Ti2Pt2NiCuAl2 (P-4m2) / HSE06 / DOS within ~0.4 eV of EF: 0.398 states/eV per atom
Y4GeBi2Te (P2/m), neutral Bi vacancy (site 1 of 2), relative to the pure elements, supercell of 32 atoms / HSE06 (remark: doubtful: it includes the strain energy of another functional's geometry) / formation enthalpy: 2.81 eV
Pb4CdS5 (I4), (110) surface plane, film thickness 12.9 Å / HISS / VBM depth below vacuum: 5.13 eV
TiPt2Al (P4/mmm), neutral antisite Al on the Ti sublattice, -1% biaxial (001) strain, 48-atom supercell, elemental reference states / MS-B86bl (remark: doubtful: it includes the strain energy of another functional's geometry) / formation enthalpy: 0.47 eV
WMo2Se3Te3, neutral Se-on-Te antisite (next to 2 Mo and 1 W) in a sheet, 27-atom cell / sX-LDA (remark: doubtful) / electron affinity χ: 3.70 eV
permingeatite (Cu3SbSe4) / PBEsol / V/N: 22.2 A^3/atom [observed: volume = 22.59 Å³/atom (diffraction)]
stannite-type CZTS / vdW-DF2 (remark: doubtful) / computed max. energy gap near EF: 0.482 eV
Zr5RuCo4 (P4/mmm), (110) surface plane, film thickness 6.7 Å / r²SCAN+rVV10 / DOS within ~0.2 eV of EF: 0.703 states/eV per atom / spin polarization ratio near the Fermi energy: -15.75 % / maximum local spin moment: 1.504 μB
BaSrSnO4 (Cmcm) / rigid-ion Morse (force field) / shear sound speed (polycrystalline): 2.911 km s⁻¹ / θD^el: 385.8 K
TiSn3S6Te2 (P3m1), Cl substituting for S (site 3 of 6), 1 in 24 / r²SCAN+D3(BJ) / cell parameter a: 3.704 angstrom / lattice parameter c: 24.63 angstrom / average bond length at the dopant site (3 nearest neighbors): 2.758 angstrom / relative change in volume per atom: 0.695 %
Mg5Zn (R32), Hg substituting for Zn, 1 in 8 / SCAN+rVV10 (remark: doubtful) / DOS within ~0.4 eV of EF: 0.307 states/eV per atom
Ti2CO (I41/amd), (110) surface, 7.5 Å film / HSE06 / computed band gap: 0.00 eV
HfAg (P4/nmm), (001) surface plane, film thickness 19.6 Å / HSE06 / computed band gap: 0.00 eV
Pd2In3 (P-3m1), Be substituting for Pd, 1/18 substitution / PBEsol (remark: doubtful) / substitutional energy: 1.94 eV
Ti4AgIn3 (Fmmm), Cd substituting for In (next to 4 Ag and 8 Ti), 1/12 substitution / HISS / DOS within ~0.4 eV of EF: 0.627 states/eV per atom
palladium ditelluride (PdTe2) (Pnma) / r2SCAN / cell parameter a: 14.14 angstrom / unit-cell edge length b: 4.076 angstrom / lattice parameter c: 5.280 angstrom